{"formula": "YPdTlO4", "sg": "#107", "xc": "MACE-MPA-0 (machine-learned potential)", "volume [Å³ per atom]": 13}
{"formula": "Ta3Nb3C2B4", "sg": "#164", "xc": "DFT (r2SCAN)", "volume [Å³ per atom]": 12}
{"formula": "VSn2S6", "sg": "#164", "case": "+1.5% uniaxial strain parallel to [0001]", "xc": "rev-vdW-DF2", "volume [Å³ per atom]": 21}
{"formula": "PtPdAu2", "sg": "#10", "case": "+1% uniaxial strain parallel to [001]", "xc": "SevenNet-0 (machine-learned potential)", "volume [Å³ per atom]": 17}
{"formula": "W2CuAl5", "sg": "#123", "xc": "DFT (PBEsol)", "volume [Å³ per atom]": 14}
{"formula": "rock-salt LiF", "measured": "volume = 8.17 Å³/atom (diffraction)", "xc": "DFT (PBE)", "volume [Å³ per atom]": 9}
{"formula": "Ca2SbH", "sg": "P-6m2", "case": "at 6 GPa", "xc": "DFT (r2SCAN)", "volume [Å³ per atom]": 29}
{"formula": "Ni5AuSn2", "sg": "#38", "xc": "PET-OMat-S (machine-learned potential)", "volume [Å³ per atom]": 14}